1. SnSiGeO₆ (P1, No. 1), +0.8% equibiaxial strain in (010): r2SCAN meta-GGA electron effective mass 0.48 m_e
2. W₃MoCu₂Co₁₀ (P4/mmm, No. 123): GGA-PBEsol calculated density 12.43 g/cm^3, nearest-neighbor distance averaged over all atoms 2.507 Å, unit cell dimension a 5.121 Å, c 6.948 Å, average of the 12 shortest interatomic distances from the Co site 2.526 Å
3. AuP₃O₈ (C2/m, No. 12): HSE06 hybrid DFT enthalpy of formation -1.85 eV/atom
4. K2TeI6 (I4/m): GGA-PBEsol electron effective mass 0.55 m_e
5. In₂Al₄P₃As₃ (P3m1, No. 156): PET-OMAD-S (machine-learned potential) G_VRH 33.35 GPa, E_VRH 86.15 GPa, elastic stiffness coefficient c11 119.9 GPa, elastic stiffness coefficient c12 46.98 GPa, elastic stiffness coefficient c13 38.79 GPa, elastic stiffness coefficient c33 131.6 GPa
6. Cd2Zn3S2Se3 (Imm2): AM05 cell volume per atom 23.5 A^3/atom
7. CdZn3O4 (P-4m2): HSE12 calculated VBM–CBM gap 2.30 eV; vs observed: CdZn3O4 (alloy, P63mc): band gap = 2.46 eV (film, near-band-edge luminescence)
8. AlGaN₂ (P3m1, No. 156): AM05 (remark: doubtful: it includes the strain energy of another functional's geometry) energy relative to the P3̄m1 ordering 3.162 meV per atom
9. Ag₂CuSiS₂Se₂ (C2, No. 5): GGA-PBEsol DOS near E_F (about ±0.2 eV) 0.638 states/eV per atom
10. GaSnBi2 (Fm-3m): SevenNet-l3i5 (machine-learned potential) (remark: without LO-TO splitting) highest Γ-point phonon frequency 71 cm-1
11. C₄H₉NO₄Se (Pc, No. 7), +0.8% equibiaxial strain in (001): r²SCAN+D3(BJ) d_max from H to its first coordination shell 1.092 Å, out-of-plane strain normal to (001) -0.836 %
12. Pd₂AlSn (P2₁/c, No. 14): vdW-DF3-opt1 (remark: doubtful: it includes the strain energy of another functional's geometry) enthalpy of formation -0.66 eV/atom
13. HgI (I4/mmm), at 2 GPa: HSE06+D3 ΔV/V -11.63 %
14. Hf₂S (P6₃/mmc, No. 194), uniaxial [11̄00] strain of -2.4%: r2SCAN meta-GGA mean transverse normal strain 0.673 %
15. LuSe2 (Pmmn), -1.5% uniaxial strain along [100]: PET-OMat-S (machine-learned potential) energy difference ΔE with respect to the unstrained lattice -10.01 meV per atom, uniaxial stress (+ tensile, − compressive) -1.183 GPa
16. W3Ni (Pm-3n): r2SCAN meta-GGA DOS near E_F (about ±0.2 eV) 1.014 states/eV per atom